Computed values

Formula & Symmetry & System & Theory & Result & lab value \\
\hline
monoclinic AgAuI2 & C2/m & - & DFT-r2SCAN & density 6.583 g/cm³; mean distance to the nearest neighbour 2.628 Å; lattice constant a 7.293 Å; lattice constant b 6.658 Å; lattice constant c 5.816 Å; β of the conventional cell 93.75 ° & - \\
orthorhombic titanium disulphide (TiS2) & Pca2_1 & - & DFT-r2SCAN & density 3.556 g/cm³; mean distance to the nearest neighbour 2.369 Å; lattice constant a 6.070 Å; lattice constant b 5.863 Å; lattice constant c 5.878 Å; mean distance from the Ti site to its 7 nearest neighbours 2.506 Å & TiS2 (P-3m1): density = 3.21 g/cm³ (polycrystal) \\
β-copper tetraiodomercurate & I-42m & - & DFT-HSE06 & density 5.761 g/cm³; mean distance to the nearest neighbour 2.672 Å; lattice constant a 6.177 Å; lattice constant c 12.62 Å; mean distance from Cu to its 4 nearest neighbours 2.645 Å & density = 6.116 g/cm³ (tetragonal (red)), a = 6.067, c = 12.227 Å (298 K, powder neutron diffraction) \\
Cu2AuIn2 & P3m1 & - & DFT-r2SCAN & density 10.32 g/cm³; mean distance to the nearest neighbour 2.602 Å; lattice constant a 4.400 Å; lattice constant c 5.317 Å; mean distance from the Cu site to its 11 nearest neighbours 2.771 Å & - \\
monoclinic Zn2Pd3PtSi4 & C2 & - & DFT-r2SCAN & density 7.858 g/cm³; mean distance to the nearest neighbour 2.465 Å; lattice constant a 8.906 Å; lattice constant b 6.894 Å; lattice constant c 5.501 Å; β of the conventional cell 108.6 ° & - \\
monoclinic ZrHf2O6 & Cm & - & DFT-r2SCAN & density 7.686 g/cm³; mean distance to the nearest neighbour 2.009 Å; lattice constant a 10.52 Å; lattice constant b 3.790 Å; lattice constant c 6.767 Å; β of the conventional cell 119.4 ° & - \\
ZrTa2MoB4 & Pmm2 & - & DFT-r2SCAN & density 10.69 g/cm³; mean distance to the nearest neighbour 2.135 Å; lattice constant a 3.153 Å; lattice constant b 3.300 Å; lattice constant c 8.842 Å; mean distance from the Mo site to its 7 nearest neighbours 2.416 Å & - \\
NbPtCu4 & F-43m & -1.6% biaxial strain in the (110) plane & DFT-r2SCAN & density 11.89 g/cm³; mean distance to the nearest neighbour 2.491 Å; shortest distance from Pt to its first shell of neighbours 2.758 Å; longest distance from Pt to its first shell of neighbours 2.945 Å; strain normal to the (110) plane 1.470 % & - \\